With DFT (PBEsol), we obtain for wurtzite InN (space group P63mc) (+1% biaxial strain in the (0001) plane) a lowest optical phonon at the zone centre (negative if imaginary) of 85.87 cm⁻¹.
Calculations on delafossite CuAlO2 (space group R-3m) with DFT-LDA yield a lowest optical phonon at the zone centre (negative if imaginary) of 155.8 cm⁻¹, a mean electronic relative permittivity of 5.599, a long-wavelength refractive index (mean over directions) of 2.366 and a birefringence (extraordinary less ordinary index) of -0.355. In the lab, CuAlO2 (R-3m) shows an electronic permittivity of 3.6 (single crystal, along c, refractive index from interference fringes).
With EAM (force field), we obtain for Fe4Co2PtNi (space group C2/m) a lowest optical phonon at the zone centre (negative if imaginary) of 89.49 cm⁻¹.
With PET-OMat-S (machine-learned potential), we obtain for CrTeO6 (space group P4mm) a lowest optical phonon at the zone centre (negative if imaginary) of -119.0 cm⁻¹.
With DFT-LDA, we obtain for 1T-titanium diselenide a lowest optical phonon at the zone centre (negative if imaginary) of 143.5 cm⁻¹.
With PET-OMAD-S (machine-learned potential), we obtain for orthorhombic dicalcium silicide (+1.8% shear strain between [100] and [010]) a lowest optical phonon at the zone centre (negative if imaginary) of 95.49 cm⁻¹.
With PET-MAD-S 1.6 (machine-learned potential), we obtain for K2TaNbO6 (space group Pm) (-1.5% biaxial strain in the (001) plane) a lowest optical phonon at the zone centre (negative if imaginary) of 74.83 cm⁻¹.
With PET-OMat-S (machine-learned potential), we obtain for 4H-silicon carbide (space group P6_3mc) a lowest optical phonon at the zone centre (negative if imaginary) of 190.5 cm⁻¹.